compound & symmetry & system & method & remark & result & lab value \\
\hline
HfTi$_{2}$N & Cmmm & (100) surface, 4.6-Å-thick slab & HSE06 & - & DOS near E$_{F}$ (about ±0.2 eV) 0.844 states/eV per atom & - \\
ordered In$_{1.5}$Al$_{0.5}$O$_{3}$ & P$\bar{6}$m2 & - & HSE06 & - & ΔE$_{f}$ -1.9 eV/atom & - \\
HgZn$_{5}$Se$_{6}$ & P1 & substitutional Cu on the Zn site (site 1 of 5), substitution level 1/20 & PBEsol & doubtful & substitution energy 1.5 eV & - \\
MgAuF$_{5}$ & P$\bar{1}$ & neutral interstitial Mg, 28-atom simulation cell & r²SCAN+D3(BJ) & - & calculated widest gap in the density of states around E$_{F}$ 1.811 eV; calculated occupied-unoccupied gap 0.911 eV & - \\
Sc$_{5}$HfN$_{4}$ & C2/m & (100) surface, 6.7-Å-thick slab & r²SCAN & - & γ$_{surf}$ 1.2 J/m2 & - \\
Ge$_{2}$Te$_{3}$ & R$\bar{3}$m & - & LDA & - & DOS near E$_{F}$ (about ±0.2 eV) 0.549 states/eV per atom & - \\
CrGaSe$_{3}$ & Cmc2$_{1}$ & 2D slab, number of layers: 1 & LDA & - & maximum atom-resolved spin moment 3.313 Bohr magnetons & - \\
ordered Mg$_{0.2}$Cd$_{0.8}$O & I4/m & - & r²SCAN & - & atomic volume 12 Å3/atom & - \\
AgSn$_{4}$Se$_{5}$ & I4/m & (110) surface, 13.0-Å-thick slab & PBEsol+D3 & - & electron work function 4.5 eV & - \\
AgGa$_{2}$Se$_{4}$ & I$\bar{4}$ & substitutional Al on the Ga site (site 1 of 2), substitution level 1/10 & r²SCAN & doubtful: it relaxed to a cell whose proportions differ from the given one's by over 8% & substitution energy -0.7 eV & - \\
ZnCd3O8 & R-3 & - & HSE06 & - & hole effective mass (harmonic mean over directions) 1.127 m_e; ΔE$_{mix}$ vs. Pa$\bar{3}$ ZnO$_{2}$ and Pa$\bar{3}$ CdO$_{2}$ 22.48 meV per atom & - \\
BaGaSnSb$_{3}$ & P2$_{1}$/m & - & PBEsol & - & minimum optical phonon frequency ω$_{min}$ at the Γ point (imaginary modes negative) 30.89 cm^-1 & - \\
TiV$_{2}$WN$_{2}$ & Imm2 & (100) surface, 7.9-Å-thick slab & rev-vdW-DF2 & doubtful: it includes the strain energy of another functional's geometry & γ$_{surf}$ 2.4 J/m2 & - \\
Mg$_{2}$BiVO$_{6}$ & Cmcm & substitutional Cl on the O site (4-fold site), substitution level 1/24 & DSH & - & calculated widest gap in the density of states around E$_{F}$ 2.751 eV; calculated occupied-unoccupied gap 0.193 eV; net spin magnetic moment per cell 1 Bohr magnetons; maximum atom-resolved spin moment 0.483 Bohr magnetons & - \\
Cu$_{2}$MnSiS$_{4}$ & I$\bar{4}$2m & - & r²SCAN & - & maximum atom-resolved spin moment 4.334 Bohr magnetons & Cu2MnSiS4 (Pmn21): ordered moment = 4.1 μB (for Mn, give or take 0.1, at 2 K, by neutron diffraction, on a powder) \\
Nb2WGe6 & C222 & - & HSE06 & - & DOS near E$_{F}$ (about ±0.4 eV) 0.248 states/eV per atom; G$_{H}$ 130.9 GPa; VRH Young's modulus 314.0 GPa; highest Gamma-point phonon wavenumber of the calculated cell 275.2 cm^-1; Hill-averaged Poisson ratio 0.199; longitudinal sound velocity v$_{l}$ (polycrystalline) 6.052 km/s & - \\